Simulation summary

| Formula | Space group | System | Method | Remark | Result | experiment |
|---|---|---|---|---|---|---|
| tetragonal NaInO | P4/mmm | - | MACE-MPA-0 (machine-learned potential) | - | Hill shear modulus 37.92 GPa; E$_{Hill}$ 94.36 GPa; ω$_{max}$(Γ) of the simulation cell 376.1 cm⁻¹; Poisson's ratio (Hill) 0.244; speed of sound (longitudinal, polycrystalline) 4.692 km/s; v$_t$ (polycrystal) 2.730 km/s | - |
| 2H-tin(IV) sulfide | P$\bar{3}$m1 | - | GW (G₀W₀@LDA) | - | theoretical band-gap energy 2.11 eV | band gap 2.1 eV (n-type) |
| Ti2WMoAl12 | I4/mmm | - | PET-MAD-S 1.6 (machine-learned potential) | without LO-TO splitting | highest Γ-point phonon frequency 419 cm⁻¹ | - |
| clinopyroxene cobalt metagermanate | - | non-spin-polarized | PBEsol | - | cell volume per atom 10.2 A^3/atom | CoGeO3 (C2/c): volume 11.11 Å³/atom (diffraction) |
| tetragonal TiCrN$_2$ | P4/mmm | in the CrZrN$_2$ lattice | PBEsol | - | density of states within about 0.2 eV of the Fermi energy 0.421 states/eV per atom; ⟨v$_F$⟩ 4.765 10⁵ m/s; spin polarisation in the vicinity of the Fermi level 1.69 %; maximum site-projected spin moment 2.696 μ_B | - |
| CaLaAuSi3 | Amm2 | biaxial ε∥ = -0.75%, (001) plane | PBE | doubtful | density of states within about 0.4 eV of the Fermi energy 0.409 states/eV per atom | - |
| cubic Mn$_3$Ge | Pm$\bar{3}$m | - | PBEsol | doubtful | net magnetization 1.25 μB per atom | Mn3Ge (D0_22, I4/mmm): saturation moment per atom 0.23 μB (298 K, composition Mn3.4Ge) |
| hexagonal Ni$_4$FeLa | P$\bar{6}$m2 | - | WC | - | net magnetization 0.64 μB per atom | - |